First-principles data

Al2Cu3Re (#129) by r2SCAN+rVV10 → volume 12.6 Å³ per atom
B3C2CaN (#5) by hybrid DFT (HSE06) → magnetic moment 0.00 μB per atom
alpha-zirconium nitride iodide by r2SCAN+D4 → density-of-states mass of the electrons 1.24 mₑ, electrons' least distance to the next band, among the states near their edge 1.68 eV, electron mass in the lightest direction 0.31 mₑ, electrons' distance to the next band at their edge 1.79 eV, density-of-states mass of the holes 0.75 mₑ, holes' least distance to the next band, among the states near their edge 0.15 eV
AuSc2 (#139) by DFT-LDA → formation energy -0.53 eV per atom
Nb3Sb (Pm-3n) by DFT (r2SCAN) → phonon-limited resistivity at 300 K 75.2 μΩ cm; vs experiment: resistivity = 72 μΩ cm (single crystal, 300 K, four-probe ac)
NSnSr (#129) by DFT (PBEsol) → volume 20.6 Å³ per atom
Ba2BiBrCl6 (Immm) by r2SCAN+rVV10 → magnetic moment 0.00 μB per atom
AuPd (#166) by DFT (r2SCAN) → plasma energy in r2SCAN 5.97 eV, resistivity at 300 K of a square wire 8 nm wide in r2SCAN 12.0 μΩ cm, phonon-limited resistivity at 77 K by Ziman's formula in r2SCAN 0.72 μΩ cm, rise of the phonon-limited resistivity with temperature at 300 K in r2SCAN 0.35 % per K, Drude lifetime of the electrons at 300 K in r2SCAN 35.4 fs, ratio of the highest to the lowest resistivity by direction 1.22
Br5Cl3TaTl (#2) by DFT (r2SCAN) → electronic permittivity 4.69
Li4TiCuP3 (Imm2) by hybrid DFT (HSE06) → theoretical least direct gap 1.96 eV
BiClO2Sr (#123) by r2SCAN, of the electrons alone → birefringence 0.242, refractive index 2.087
AsPS3 (R3m) by r2SCAN+rVV10 → formation energy 0.01 eV per atom